Computed values

* triclinic C12H4F4Cl2Se2 in No. 2, -1% uniaxial deformation along [010]: HSE06+D3 theoretical energy gap 2.60 eV
* tetragonal Pd6RhCr in No. 123: DFT (LDA) (remark: doubtful) theoretical energy gap 0.00 eV
* ScRh4In3 in R-3m, +6.75% shear strain between [1-100] and [0001]: DFT (r2SCAN) theoretical energy gap 0.00 eV
* hexagonal WSe2 in No. 187, (0001) in-plane biaxial strain of +1.5%: GFN1-xTB (tight binding) (remark: doubtful: it relaxed to a cell whose proportions differ from the given one's by over 8%) theoretical energy gap 1.44 eV [lab value: unstrained WSe2 (layered bulk crystal, P63/mmc): band gap = 1.32 eV (scanning tunnelling spectroscopy)]
* hexagonal SnPtTi in No. 194, lattice parameters set to TiPtAl values: DFT (PBEsol) theoretical energy gap 0.00 eV
* ZrTi3Se8 in R-3m: r2SCAN+rVV10 theoretical energy gap 0.00 eV
* Au2HPSe4 in P1: GW (G0W0@r2SCAN) theoretical energy gap 2.47 eV
* Nb in Im-3m: hybrid DFT (HSE06) theoretical energy gap 0.00 eV [lab value: band gap = 0 eV (a metal, no gap)]
* monoclinic SnTaHfSe6 in No. 8, at p = 1.5 GPa: r2SCAN-L theoretical energy gap 0.00 eV
* monoclinic Pt2VMoS8 in No. 3, lattice parameters set to MoVPt2Se8 values: DFT (PBEsol) theoretical energy gap 0.00 eV
* In3Au2P5 in P4/mmm: DFT (PBEsol) theoretical energy gap 0.00 eV
* orthorhombic Zn2Hg2MgTe5 in No. 20: DFT (r2SCAN) theoretical energy gap 0.77 eV
* MgGeIn2Sb2O8 in Cm, on the lattice of MgGeAl2In2O8: DFT (r2SCAN) theoretical energy gap 1.56 eV
* Mg2Y3 in P4/mmm: DFT (r2SCAN) theoretical energy gap 0.00 eV
* rhombohedral BiInNa2I6 in No. 146, ε_biax = +1% in the (0001) plane, all other strains zero: hybrid DFT (HSE06) theoretical energy gap 2.32 eV
* trigonal Al2LuYO6 in No. 164: vdW-DF-C09 theoretical energy gap 3.54 eV
* monoclinic Ga5MgPt4 in No. 8: MS-B86bl theoretical energy gap 0.00 eV
* rhombohedral Al3In5P4Sb4 in No. 160, lattice parameters set to In5Al3As4Sb4 values: hybrid DFT (HSE06) theoretical energy gap 0.00 eV
* tetragonal Ga6Ni2Co3Rh in No. 139, (110) in-plane biaxial strain of +3%: optPBE-vdW theoretical energy gap 0.00 eV
* tetragonal In2La4O in No. 139: hybrid DFT (HSE06) theoretical energy gap 0.00 eV
* orthorhombic CrPSiO in No. 26, up-up-down-down spin configuration: optPBE-vdW theoretical energy gap 0.00 eV
* CdBAsO5 in P3121: vdW-DF-C09 theoretical energy gap 1.57 eV
* tetragonal PdPtHf4 in No. 123: hybrid DFT (HSE06) theoretical energy gap 0.00 eV
* tetragonal Ag3PS4 in No. 121, (001) in-plane biaxial strain of -3%: DFT (r2SCAN) theoretical energy gap 1.42 eV [lab value: unstrained Ag3PS4 (Pmn21): band gap = 2.43 eV (powder, diffuse reflectance)]